Simulation summary

compound	symmetry	case	experiment	theory	remark	result
TiTaNi2Si2	Amm2	(010) slab, 7.9 Å thick film	-	r2SCAN	-	⟨dNN⟩ 2.411 Å; extent of the slab's atomic coordinates along the surface normal 6.190 Å; shortest interatomic distance 2.294 Å
Ti3V2C5	C2/m	neutral vanadium antisite on the Ti site (site 2 of 2), 30-atom cell, μi = μi(pure element)	-	HSE06	doubtful: it includes the strain energy of another functional's geometry	energy of formation 1.1 eV
MnFeSi	P-62m	(10-10) slab, 10.9 Å thick film	-	HSE06	-	electronic DOS in a window of about ±0.2 eV centered on the Fermi energy 0.282 states/eV per atom; electron spin polarization in an energy window around EF -32.26 %; maximum atom-resolved spin moment 3.834 Bohr magnetons
wolframite-type MgWO4	-	-	a = 4.686, b = 5.674, c = 4.927 Å (powder XRD, on the paper's own axes), density 6.89 g/cm³	PBEsol	-	cell length a 4.689 Å; lattice constant b 5.682 Å; c-axis lattice parameter 4.933 Å; D_calc 6.877 g/cm3; ⟨dNN⟩ 1.882 Å; lattice angle β of the conventional cell 90.59 °